BrClLiNa (R3m, No. 160), (0001) in-plane biaxial strain of -1.5% | PBE | strain normal to the (0001) plane: 0.935 %
rock-salt ZnO (Fm-3m) | rigid-ion Morse (force field) | volume: 9.1 Å³ per atom; vs experiment: ZnO (P63mc): volume = 11.90 Å³/atom (293 K, diffraction)
CGe4Si3Sn2 (R3m, No. 160), (0001) in-plane biaxial strain of -1.5% | PBEsol | volume: 21.2 Å³ per atom
Ag2Au (P6_3/mmc, No. 194), pressure: 6 GPa | r²SCAN | density of states within about 0.2 eV of the Fermi level: 0.241 states/eV per atom
MoS8W3 (P-6m2, No. 187), (0001) in-plane biaxial strain of -1.5% | PBE+D3(BJ) | volume: 16.9 Å³ per atom
Ga3ScO6 (R3) | PBE | hole mass (harmonic mean over directions): 1.956 m_e | shear modulus (Hill average): 78.21 GPa | Young's modulus (Hill average): 205.9 GPa | elastic constant C11: 325.4 GPa | elastic constant C12: 157.2 GPa
MoTe2, sheet | r²SCAN (remark: without LO-TO splitting) | highest zone-center phonon: 293 cm⁻¹
Ga4N3P (P-43m, No. 215) | GFN1-xTB (tight binding) | volume: 15.2 Å³ per atom
arsenic pentafluoride (I4/m, No. 87), (001) in-plane biaxial strain of +1.6% | PBE+D3 (remark: doubtful: it relaxed to a cell whose proportions differ from the given one's by over 8%) | energy relative to the unstrained cell: 1.486 meV/atom | mean in-plane stress, positive in tension: 0.939 GPa
CHf4N4Zr (R3m, No. 160), (0001) in-plane biaxial strain of +2% | PW91 | density of states within about 0.2 eV of the Fermi level: 0.314 states/eV per atom
Re4S5SeTe2 (P3m1, No. 156), pressure: 2 GPa | r2SCAN+D3(BJ) | lattice constant a: 3.227 Å | density: 9.127 g/cm³ | mean distance to the nearest neighbour: 2.445 Å | mean distance from the Re site to its 6 nearest neighbours: 2.488 Å
N5Nb2Ta2Ti (C2/m, No. 12) | PBEsol | calculated band gap: 0.00 eV
CrBr2 (P-1) | HSE06 | largest spin moment on one atom: 3.725 μB
CoNi4Si10 (Immm, No. 71) | LDA (remark: doubtful: it includes the strain energy of another functional's geometry) | formation energy: -0.49 eV per atom
F4MgZn (I4_1/amd, No. 141), pressure: 7.5 GPa | PBE | change in volume: -5.696 %
Ge2SSe (Pmn2_1, No. 31) | r²SCAN | hole mass (harmonic mean over directions): 0.295 m_e
AlB2GaN4 (P3m1, No. 156), pressure: 4 GPa | PBEsol | calculated band gap: 1.03 eV
Ge3NiPd5 (Amm2, No. 38) | r2SCAN+rVV10 (remark: doubtful: it includes the strain energy of another functional's geometry) | formation energy: -0.50 eV per atom
CGePbSi (R3m, No. 160), pressure: 4 GPa | PBEsol | volume: 17.1 Å³ per atom
HgCdS2 (P3m1) | PET-OMat-S (machine-learned potential) | elastic constant C44: 14.43 GPa
zinc nitride fluoride (P-4m2, No. 115), pressure: 5 GPa | MACE-MPA-0 (machine-learned potential) | volume: 13.8 Å³ per atom
Ba2NbO6Sn (P4/mmm, No. 123), (001) in-plane biaxial strain of -1.5% | MACE-MPA-0 (machine-learned potential) | energy relative to the unstrained cell: 5.503 meV/atom | mean in-plane stress, positive in tension: -4.117 GPa
C4Si3Ti (P3m1, No. 156) | GFN1-xTB (tight binding) | hole mass (harmonic mean over directions): 1.461 m_e
LuO8Ta2Y (P2, No. 3) | PBE (remark: doubtful) | hole mass (harmonic mean over directions): 3.106 m_e